DFT results

HP1-silicon disulfide, applied [010]–[100] shear of +1.2% by BLYP+D3 (remark: doubtful) → m<sub>e</sub>* 0.63 m₀
La2Pt3Hg3 (Amm2), -2.4% biaxial strain in the (001) plane by r2SCAN → maximum distance from Pt to its first-shell neighbors 3.228 Å, strain perpendicular to the (001) plane 3.919 %
trigonal bismuth oxide (P31c, No. 159), -3.6% biaxial strain parallel to (0001) by r2SCAN → V/N 15.0 Å³ per atom [measured: unstrained Bi2O3 (P-421c): volume = 16.91 Å³/atom (diffraction)]
monoclinic C<sub>4</sub>H<sub>12</sub>Br<sub>4</sub>CuN<sub>2</sub> (C2/c, No. 15), pressure: 6 GPa by SevenNet-0+D3(BJ) (machine-learned potential) (remark: doubtful: it relaxed to a cell whose proportions differ from the given one's by over 8%) → lowest ω<sub>opt</sub>(Γ) (< 0 if imaginary) 38.16 cm^-1
tetragonal Co<sub>2</sub>Pt<sub>2</sub>PdNi (P4mm, No. 99) by PBEsol → V/N 12.8 Å³ per atom
tetragonal Mo<sub>2</sub>Al<sub>3</sub> (I4/mmm, No. 139), pressure: 6 GPa by LAK → V/N 15.1 Å³ per atom
triclinic ordered Ge<sub>1.5</sub>Si<sub>0.5</sub>C (P1, No. 1), pressure: 5 GPa by HSE06 → theoretical bandgap energy 0.00 eV
SnSi4O9 (C2), at 6 GPa by HSE06 (remark: doubtful) → m<sub>e</sub>* 1.34 m₀
tetragonal TaGeNi<sub>12</sub>Ga<sub>2</sub> (I4/mmm, No. 139) by MACE-MPA-0 (machine-learned potential) → lowest ω<sub>opt</sub>(Γ) (< 0 if imaginary) 100.4 cm^-1
orthorhombic RuCu<sub>3</sub>Al<sub>8</sub> (C222, No. 21), +1.2% biaxial strain parallel to (010) by MACE-MPA-0 (machine-learned potential) → strain energy E<sub>s</sub> 2.609 meV per atom, mean in-plane stress (negative in compression) 2.248 GPa
hexagonal SrPdNi<sub>4</sub> (P-6m2, No. 187) by PET-OMat-S (machine-learned potential) → ΔE<sub>f</sub> -0.08 eV/atom
wurtzite-derived beryllium silicon nitride, -0.8% uniaxial strain parallel to [010] by r2SCAN → V/N 8.3 Å³ per atom [measured: unstrained BeSiN2 (Pna21): volume = 8.36 Å³/atom (diffraction)]
tetragonal Ti<sub>3</sub>NbCo<sub>2</sub> (P4/mmm, No. 123) by r2SCAN → lowest ω<sub>opt</sub>(Γ) (< 0 if imaginary) 101.7 cm^-1
hexagonal HfClI<sub>3</sub> (P6<sub>3</sub>mc, No. 186) by r2SCAN → theoretical minimum vertical band gap 3.529 eV
orthorhombic germanium monosulfide (Pmma, No. 51) by r²SCAN+D3(BJ) → ΔE<sub>f</sub> -0.30 eV/atom [measured: GeS (orthorhombic, Pnma): formation enthalpy = -69 kJ/mol]
rhombohedral V<sub>4</sub>C<sub>3</sub> (R-3m, No. 166) by vdW-DF-cx → V/N 9.6 Å³ per atom